First-principles data

SevenNet-0 (machine-learned potential) run on sodium silver oxide NaAgO (I4/mmm) finished: volume = 17.9 Å³ per atom; vs expt.: volume = 17.43 Å³/atom (diffraction)
LAK run on lithium thallium bromide LiTlBr₂ (P4/mmm) (remark: doubtful: it includes the strain energy of another functional's geometry) finished: formation energy = -1.33 eV per atom
LDA run on ordered Ta₀.₂₅Nb₀.₇₅P (Imm2) (remark: doubtful: it includes the strain energy of another functional's geometry) finished: formation energy = -1.07 eV per atom
vdW-DF-cx run on SbNbCl₈ (C2/m) finished: density of states within about 0.2 eV of the Fermi level = 0.183 states/eV per atom
r2SCAN run on intermetallic Eu₆AgIn (P-6m2) finished: magnetic moment = 5.74 μB per atom
PBEsol run on intermetallic MoAl₅ (P6₃22), +2% uniaxial strain along [0001], other dimensions held finished: density of states within about 0.4 eV of the Fermi level = 0.206 states/eV per atom, energy relative to the unstrained cell = 5.129 meV/atom, uniaxial stress, positive in tension = 5.311 GPa
LDA run on Cu (Fm-3m) finished: density of states within about 0.2 eV of the Fermi level = 0.289 states/eV per atom, mean Fermi velocity = 11.09 10⁵ m/s, energy relative to the I4/mmm structure = -41.87 meV/atom
PBE+D3(BJ) run on tellurium (P4/mmm) finished: bulk modulus = 58 GPa; vs expt.: Te (P3121): bulk modulus = 24 GPa